eta-trimanganese dinitride [#139], (001) biaxial strain, ε = +3%; DFT (r2SCAN); DOS within ~0.4 eV of E_F 0.261 states/eV per atom; max. Γ phonon freq. (computed cell) 667.6 cm⁻¹; highest spin moment of any atom 3.644 μB; E(ε) − E(0) 17.65 meV atom⁻¹ [observed: unstrained Mn3N2 (I4/mmm): ordered moment = 3.4 μB (for Mn, 11 K, neutron powder diffraction)]
TiVTa2O8 [#44]; optB86b-vdW; DOS within ~0.4 eV of E_F 0.405 states/eV per atom; spin polarization near the Fermi level 73.88 %; highest spin moment of any atom 2.066 μB
NiCu2Ag2 [#8]; DFT (LDA); DOS within ~0.4 eV of E_F 0.547 states/eV per atom
Ca4Cu4SbAs3 [#107]; r²SCAN+D4; DOS within ~0.4 eV of E_F 0.085 states/eV per atom
Zr5MoC2N4 [P-6m2]; DFT (r2SCAN); DOS within ~0.4 eV of E_F 0.336 states/eV per atom
CrFe5Ir2N2 [#139]; DFT (LDA) (remark: doubtful); DOS within ~0.4 eV of E_F 1.020 states/eV per atom; spin polarization near the Fermi level -28.86 %; highest spin moment of any atom 2.287 μB
Sr2Pd2SbAs [#12]; optB88-vdW (remark: doubtful); DOS within ~0.4 eV of E_F 0.689 states/eV per atom
Co3RhSi8 [#89]; vdW-DF3-opt1; DOS within ~0.4 eV of E_F 0.348 states/eV per atom; mixing energy relative to CoSi2 and RhSi2 in the I4/mcm structure 18.51 meV atom⁻¹
AlB2-type tantalum diboride; rSCAN; DOS within ~0.4 eV of E_F 0.327 states/eV per atom
TaVSi2P2 [#99]; DFT-PBEsol; DOS within ~0.4 eV of E_F 0.246 states/eV per atom; max. Γ phonon freq. (computed cell) 564.1 cm⁻¹
Pd2AlSn3 [#224]; DFT (r2SCAN) (remark: doubtful); DOS within ~0.4 eV of E_F 0.365 states/eV per atom; mixing energy relative to PdAl2 and PdSn2 in the Fm-3m structure 30.12 meV atom⁻¹
ordered Si0.125Ge0.875 [#146]; TPSS; DOS within ~0.4 eV of E_F 0.219 states/eV per atom
BaSr2Sc3Sn3H3 [#155]; MS0; DOS within ~0.4 eV of E_F 0.384 states/eV per atom
La3P2S [#12]; DFT-PBEsol; DOS within ~0.4 eV of E_F 0.312 states/eV per atom
BaSrZnCd3Al2Si2 [#1]; DFT-PBEsol; DOS within ~0.4 eV of E_F 0.274 states/eV per atom; G_Hill 40.88 GPa; Hill-averaged Young's modulus 99.41 GPa; max. Γ phonon freq. (computed cell) 363.8 cm⁻¹; mixing energy relative to Sr2ZnCd3Al2Si2 and Ba2ZnCd3Al2Si2 in the C2 structure 3.304 meV atom⁻¹; Hill-averaged Poisson ratio 0.216
Ir2AgAuSn8 [#139], sheared by +4.5% between the [001] and [100] axes; DFT (r2SCAN); DOS within ~0.4 eV of E_F 0.395 states/eV per atom; E(ε) − E(0) 3.522 meV atom⁻¹; shearing stress (τ) 1.052 GPa
SnPtTe4 [#74]; DFT-PBEsol; DOS within ~0.4 eV of E_F 0.472 states/eV per atom; G_Hill 13.23 GPa; Hill-averaged Young's modulus 33.59 GPa; Hill-averaged Poisson ratio 0.270; v_L (polycrystal) 2.362 km/s; aggregate shear-wave velocity V_S 1.326 km/s
Ga2InNAs2 [#8]; DFT (r2SCAN); DOS within ~0.4 eV of E_F 0.056 states/eV per atom; max. Γ phonon freq. (computed cell) 565.7 cm⁻¹
NbMo3S8 [R3m]; r²SCAN+D3(BJ); DOS within ~0.4 eV of E_F 0.319 states/eV per atom; max. Γ phonon freq. (computed cell) 421.3 cm⁻¹
rock-salt yttrium monoantimonide; DFT (r2SCAN); DOS within ~0.4 eV of E_F 0.105 states/eV per atom; G_Hill 40.78 GPa; Hill-averaged Young's modulus 101.0 GPa; c11 152.9 GPa; c12 19.99 GPa; c44 29.09 GPa
Hf3WO8 [#71], at the lattice parameters of Ir3WO8; DFT-PBEsol; DOS within ~0.4 eV of E_F 0.444 states/eV per atom
Ta2Mo2S7Se [#156]; hybrid DFT (HSE06); DOS within ~0.4 eV of E_F 0.365 states/eV per atom
Ti8Pb3Ge [Imm2]; HISS; DOS within ~0.4 eV of E_F 0.477 states/eV per atom
HfGe [#62]; DFT-PBEsol; DOS within ~0.4 eV of E_F 0.276 states/eV per atom; max. Γ phonon freq. (computed cell) 249.0 cm⁻¹